Nb5Mo3 in P4/mmm, at 4.5 GPa; DFT (PBEsol); lowest zone-center optical phonon frequency (negative if imaginary): 60.75 cm-1
HfZrWC2 in #160; DFT (PBEsol); heat of formation: -0.64 eV atom⁻¹
orthorhombic cesium lead tribromide, under uniaxial strain of +0.8% in the [001] direction; hybrid DFT (HSE06); calculated Eg^dir: 3.881 eV
cadmium aluminum selenide in #111, cell parameters taken from CuAl2Se4; rev-vdW-DF2; calculated energy band gap: 1.93 eV [measured: unstrained CdAl2Se4 (I-4): band gap = 3.08 eV (13 K, optical energy gap)]
Cs2SeF2Cl4 in #139; DFT (r2SCAN); heat of formation: -1.69 eV atom⁻¹
rubidium iodate in #31; DFT (r2SCAN); average ε∞: 3.319; long-wavelength index of refraction (isotropic average): 1.822
Be2PN3 in #36, under uniaxial strain of +0.75% in the [001] direction; r2SCAN+D3(BJ)-ATM; lowest zone-center optical phonon frequency (negative if imaginary): 331.2 cm-1; average ε∞: 4.351; long-wavelength index of refraction (isotropic average): 2.086
CoPdNi4 in #156, under uniaxial strain of -1.2% in the [11-20] direction; EAM (force field); volume: 11.7 Å^3/atom
molybdenum mononitride in #194, under uniaxial strain of +1.5% in the [0001] direction; DFT-LDA; electronic density of states near the Fermi level (within about 0.2 eV): 0.382 states/eV per atom; E_strained − E_unstrained: 4.987 meV/atom; σ (uniaxial, tension positive): 11.00 GPa
PbSbO2Br in #11; DFT-LDA; heat of formation: -1.34 eV atom⁻¹
InGa3Sb4 in #25; SevenNet-0 (machine-learned potential); G_Hill: 14.36 GPa; Hill-averaged Young's modulus: 38.35 GPa; largest normal-mode wavenumber at the simulation cell's Brillouin-zone center: 178.1 cm-1; Poisson's ratio (Voigt–Reuss–Hill average): 0.335; empirical-model Hv: 2.168 GPa; speed of sound (longitudinal, polycrystalline): 3.301 km/s
CaPdSiN in #129; PET-OMAD-S (machine-learned potential); heat of formation: -1.05 eV atom⁻¹
niobium(IV) carbide in #221; SevenNet-0 (machine-learned potential); volume: 13.8 Å^3/atom [measured: NbC (Fm-3m): volume = 11.16 Å³/atom (diffraction)]
PdBaAs in P-6m2; DFT-LDA; volume: 24.7 Å^3/atom
rock-salt calcium monoselenide in #225; DFT-LDA; volume: 24.4 Å^3/atom
silicon dioxide in #9, (010)-plane biaxial strain: +1.6%; BKS (force field) (remark: doubtful: it relaxed to a cell whose proportions differ from the given one's by over 8%); average in-plane stress (σxx + σyy)/2 (tensile > 0): 2.419 GPa
LaRhIn5 in #123; SCAN; volume: 23.9 Å^3/atom
YPd6Sb in P4/mmm; r2SCAN+SOC; electronic density of states near the Fermi level (within about 0.2 eV): 0.419 states/eV per atom
Ag2TeBr6 in R-3; HSE06+D3(BJ); electron band mass: 1.81 mₑ
Ca6Pb2NF in #225; DFT-LDA; G_Hill: 44.47 GPa; Hill-averaged Young's modulus: 104.8 GPa; C11: 107.8 GPa; C12: 27.58 GPa; C44: 47.61 GPa; Poisson's ratio (Voigt–Reuss–Hill average): 0.178
CoB in Pnma; MACE-MPA-0 (machine-learned potential) (remark: without LO-TO splitting); maximum zone-center phonon frequency (no LO-TO splitting): 658 cm-1
BaCdOSe in #186, (0001)-plane biaxial strain: +0.75%; DFT-LDA; volume: 23.8 Å^3/atom
Ti2Pt2S6TeSe in #8; r2SCAN+D3(BJ); volume: 20.4 Å^3/atom
MgCd4Se2Te3 in #160, P = 4 GPa; hybrid DFT (HSE06); calculated Eg^dir: 1.340 eV